First-principles data

Q: What does GGA-PBEsol give for TiMoSi₆C₈ in R3m, rhombohedral (at 15 GPa)?
A: The volume is 10.3 Å³/atom.

Q: What does r2SCAN+rVV10 give for NbW2MoS8 in P3m1 (-2.4% uniaxial strain along [1-100])?
A: The volume is 18.2 Å³/atom.

Q: What does LDA give for TiP-type HfAs (+2% biaxial strain in the (0001) plane)?
A: The density of states within about 0.2 eV of the Fermi level is 0.297 states/eV per atom, the energy relative to the unstrained cell is 8.301 meV/atom and the mean in-plane stress, positive in tension is 3.607 GPa.

Q: What does WC give for Ga₂Al₂NP₃ in Cm, monoclinic?
A: The electron effective mass is 0.33 m_e.

Q: What does MACE-MPA-0 (machine-learned potential) give for Pb₂HfTiO₆ in P4/mmm, tetragonal (remark: without LO-TO splitting)?
A: The highest zone-center phonon is 718 cm-1.

Q: What does GAM give for LuNi₄Cu₃O₁₂ in Im-3, cubic (remark: doubtful: it includes the strain energy of another functional's geometry)?
A: The formation energy is -0.58 eV/atom.

Task: estimate the rVV10 result for Ti₄MoWSe₂Te₁₀ in Cm, monoclinic.
Answer: volume 26.8 Å³/atom

Task: estimate the r²SCAN result for alpha-V2O5 in Pmmn (+0.75% shear strain between [010] and [001]).
Answer: energy relative to the unstrained cell 0.092 meV/atom and shear stress 0.299 GPa

Q: What does GGA-PBEsol give for NaBeAs in P63/mmc (+2% biaxial strain in the (10-10) plane, other dimensions held)?
A: The calculated smallest direct gap is 1.192 eV.

Q: What does PBEsol+D3(BJ) give for seleninyl difluoride in P2₁/m, monoclinic?
A: The calculated band gap is 4.17 eV.

Q: What does r²SCAN give for lanthanum monosilicate in C2/c, monoclinic (+3% biaxial strain in the (001) plane, other dimensions held)?
A: The static dielectric constant is 14.0.

Task: estimate the rev-vdW-DF2 result for SnPtS₄ in P-3m1, trigonal.
Answer: volume 20.5 Å³/atom

Q: What does vdW-DF3-opt1 give for Y₂TeS in R-3m, rhombohedral?
A: The calculated band gap is 0.00 eV.

Q: What does r2SCAN+rVV10 give for C₈H₁₀N₂ in P2₁/c, monoclinic?
A: The volume is 8.3 Å³/atom.
In experiments on C8H10N2 (P21/c), the volume is 9.35 Å³/atom (295 K, diffraction).

Task: estimate the LDA result for CaInSn in P63/mmc (at 2 GPa).
Answer: calculated band gap 0.00 eV

Q: What does rVV10 give for KrF₃ in P2₁/c, monoclinic?
A: The volume is 16.4 Å³/atom.

Task: estimate the HSE result for SrAu₂GeS₂Se₂ in P1, triclinic (remark: doubtful: the cells may differ in a second way, such as a distortion that only some of them made, so their differences needn't come from the stated change).
Answer: energy relative to the C2 order -14.32 meV/atom

Q: What does HSE give for silicon(IV) oxide in P6₃22, hexagonal (-0.8% uniaxial strain along [11-20])?
A: The calculated band gap is 7.33 eV.
Experimentally, unstrained SiO2 (phase not stated) has a band gap of 9.0 eV (300 K).

Task: estimate the HSE result for ytterbium oxide selenide in P-3m1, trigonal (at 3 GPa).
Answer: volume 15.7 Å³/atom
As measured, Yb2O2Se (P-3m1) at ambient pressure has a volume of 16.41 Å³/atom (diffraction).

Q: What does HISS give for VSn₄Te₁₀ in P-3m1, trigonal (-1% uniaxial strain along [11-20])?
A: The largest spin moment on one atom is 2.273 μB.

Q: What does HSE06+D3 give for hexagonal mercury monoxide (+1.5% biaxial strain in the (10-10) plane)?
A: The lattice constant c is 8.984 Å, the density is 10.23 g/cm³, the mean distance to the nearest neighbour is 2.028 Å, the shortest distance from Hg to its first shell of neighbours is 2.028 Å, the longest distance from Hg to its first shell of neighbours is 2.029 Å and the strain normal to the (10-10) plane is -1.073 %.
Experiment gives unstrained HgO (trigonal, P3121) a = 3.577, c = 8.681 Å and a density of 11.14 g/cm³.

Q: What does GGA-PBEsol give for Cu₂Ga₂SSe₃ in P1, triclinic (remark: doubtful: the gap is so narrow that the bands may be inverted)?
A: The electron effective mass is 0.05 m_e.

Q: What does HSE06@PBE give for a sheet of BiSbTe3?
A: The electron affinity is 4.06 eV.

Task: estimate the MACE-MPA-0 (machine-learned potential) result for RuRh3Al4 in P4/mmm.
Answer: elastic constant C44 126.4 GPa, Poisson's ratio (Hill average) 0.247, longitudinal speed of sound in a polycrystal 6.898 km/s, transverse speed of sound in a polycrystal 3.996 km/s and elastic Debye temperature 554.5 K

Q: What does r²SCAN give for HfWMn₄ in F-43m, cubic (+4.5% uniaxial strain along [111], other dimensions held) (remark: doubtful: the average over energy may be far from the value at the Fermi level itself, and can even change the other way)?
A: The density of states within about 0.2 eV of the Fermi level is 1.526 states/eV per atom.

Task: estimate the GGA-PBEsol result for ZrMnZn₃Hg in R3m, rhombohedral.
Answer: magnetic moment 0.20 μB/atom

Q: What does optB86b-vdW give for Ti4PbC2Se in P-6m2?
A: The density of states within about 0.2 eV of the Fermi level is 0.480 states/eV per atom.

Task: estimate the MACE-MPA-0 (machine-learned potential) result for Sn₂ZrO₄ in P4₂/mbc, tetragonal.
Answer: lowest optical phonon at the zone centre (negative if imaginary) 47.74 cm⁻¹

Task: estimate the rev-vdW-DF2 result for orpiment (arsenious sulfide) (+2% biaxial strain in the (010) plane, other dimensions held).
Answer: hole mass (harmonic mean over directions) 0.856 m_e, energy relative to the unstrained cell 4.534 meV/atom and mean in-plane stress, positive in tension 1.591 GPa

Task: estimate the DD-r2SCANH result for zinc monosulfide in P4₂/mnm, tetragonal.
Answer: calculated band gap 4.09 eV
In experiments on ZnS (phase not stated), the band gap is 3.6 eV (300 K).

Task: estimate the r²SCAN result for In2Al3N5 in C2/m (-1% biaxial strain in the (001) plane).
Answer: calculated smallest direct gap 2.999 eV

Q: What does GGA-PBEsol give for cubic PuAl₃?
A: The density of states within about 0.4 eV of the Fermi level is 1.075 states/eV per atom and the largest spin moment on one atom is 4.832 μB.